In2TeS in Pmmn, No. 59 by DFT-HSE06 → computed band-gap energy 1.40 eV
W3Si6C6N14 in P-62m, No. 189, NSP calculation by r²SCAN+rVV10 → formation energy per atom -0.77 eV/atom
HfZrCo4 in F-43m, No. 216 by DFT-r2SCAN → formation energy per atom -0.24 eV/atom
Ga3Al5O12 in R3, No. 146 by DFT-HSE06 → computed E_g (direct) 6.39 eV
PbSn3O8 in Pmn21, gap: HSE06, wavelength: 450, thickness: 500 by an independent-particle absorption spectrum (r²SCAN+rVV10, shifted to HSE06's gap) → computed offset of the absorption edge above E_g 0.63 eV, index of refraction at 450 nm 2.20, birefringence Δn at 450 nm 0.210
RbTiH4 in P-4m2, No. 115 by DFT-r2SCAN → formation energy per atom -0.14 eV/atom
Li4Ni3Mn3O10 in P-1 by r²SCAN+rVV10 → density 5.09 g cm⁻³, decomposition energy (negative if stable) 25 meV atom⁻¹, crystal binding energy relative to isolated atoms 4.93 eV/atom
Co2O(PO4) in C2/c, No. 15 by r²SCAN+U → max. atomic moment 2.93 μ_B, μ_0M_s 0.00 T
Co4B3P in P21/m, No. 11 by DFT-r2SCAN → net magnetic moment μ 0.00 μ_B/atom
Mg2ZnF6 in P42/mnm, No. 136 by DFT-PBE → net magnetic moment μ 0.00 μ_B/atom
BaMn2Sb2 in I4/mmm, No. 139 by DFT-r2SCAN → computed band-gap energy 0.54 eV; vs measured: band gap = 0.41 eV (tetragonal ThCr2Si2-type, four-probe electrical resistivity)
CrCl2·2H2O in C2/m, No. 12 by r²SCAN+rVV10 → density 2.36 g cm⁻³, decomposition energy (negative if stable) 34 meV atom⁻¹, crystal binding energy relative to isolated atoms 3.60 eV/atom
Rb2MgVF6 in Fm-3m, No. 225 by r²SCAN+U → formation energy per atom -3.32 eV/atom
Cs2RbI3 in P-3m1, No. 164 by HSEsol → formation energy per atom -1.66 eV/atom
KCrAs2Se7 in C2, No. 5 by DFT-r2SCAN → computed band-gap energy 1.06 eV
Rb2Au2P2Se6 in C2/m, No. 12 by optB86b-vdW → computed band-gap energy 0.90 eV; vs measured: band gap = 1.95 eV (powder, 295 K, diffuse reflectance absorption edge)